Compound & Symmetry & Case & experiment & Method & Remark & Result \\
\hline
Sc2YN3 & Immm & - & - & GGA-PBE & - & E$_{f}$ -1.8 eV/atom \\
KTaO$_{3}$ (potassium tantalate) & #221 & +0.8% biaxial strain in the (001) plane & - & GGA-PBEsol & - & strain energy 2.288 meV/atom; average of the two in-plane principal stresses (tension taken as positive) 3.869 GPa \\
Zr$_{3}$Ti$_{3}$MoN$_{7}$ & #8 & - & - & GGA-PBE & - & E$_{f}$ -1.5 eV/atom \\
Pd$_{2}$CuSn & #25 & - & - & GGA-PBEsol & - & average volume per atom 15 Å³/atom \\
Pt2IrIn & P4/mmm & - & - & GGA-PBE & - & density of states N(E) averaged over approximately E$_{F}$ ± 0.2 eV 0.714 states/eV per atom; Fermi-surface average of v$_{F}$ 4.780 10⁵ m/s \\
ordered Mg$_{0.5}$Zn$_{0.5}$O & #123 & -4.5% uniaxial strain along [100], other dimensions held & Mg0.5Zn0.5O (alloy, P63mc): band gap 4.5 eV (film) & DFT-LDA & - & theoretical E$_{g}$^dir 3.048 eV \\
K2TaSbO6 & Fm-3m & - & - & GGA-PBE & without LO-TO splitting & ω$_{max}$(Γ) 839 1/cm \\
zinc-blende indium phosphide & - & +3% biaxial strain in the (001) plane & - & r²SCAN & - & strain energy 12.69 meV/atom; average of the two in-plane principal stresses (tension taken as positive) 2.557 GPa \\
ordered Y$_{3}$In$_{0.5}$Al$_{0.5}$N$_{4}$ & #12 & +1.5% uniaxial strain along [100] & - & HSE06+D3(BJ)-ATM & - & theoretical E$_{g}$^dir 1.752 eV \\
MgPbSe$_{2}$ & #156 & - & - & PET-OMat-S (machine-learned potential) & - & average volume per atom 33 Å³/atom \\
Sr$_{6}$CN$_{2}$Te & #123 & at 6 GPa & - & HSE & - & theoretical E$_{g}$^dir 0.685 eV \\
ordered BeZnSe$_{0.5}$S$_{0.5}$Te & #156 & - & - & WC & - & theoretical E$_{g}$^dir 1.007 eV \\